DFT results

* KCdI<sub>3</sub> (space group C2/c): HSE06 calculated band gap 3.55 eV
* DyNbO4 (space group I41/a): HSE06 (remark: 4f levels left out) calculated band gap 5.46 eV; vs measured: DyNbO4 (monoclinic fergusonite, C2/c): band gap 4.9 eV (powder, 300 K, diffuse reflectance)
* TlI-type SnS: r²SCAN+rVV10 calculated band gap 0.30 eV; vs measured: SnS (orthorhombic (GeS-type, Pnma)): band gap 1.16 eV (single crystal, 20 K, x-polarised optical absorption)
* ordered Ga<sub>0.875</sub>Al<sub>0.125</sub>P (space group F-43m): an optimally tuned hybrid with spin-orbit coupling calculated band gap 2.38 eV
* Sr<sub>2</sub>Ge<sub>2</sub>Se<sub>5</sub> (space group P2<sub>1</sub>/c): HSE06 calculated band gap 2.16 eV
* HfTe5 (space group Cmcm): HSE06 calculated band gap 0.00 eV; vs measured: band gap 0.03 eV (single crystal, Arrhenius fit of resistivity)
* CaAl<sub>4</sub>S<sub>7</sub> (space group Pmn2<sub>1</sub>): HSE06 calculated band gap 4.52 eV
* Hf4CuN2 (space group Cmcm): r2SCAN calculated band gap 0.00 eV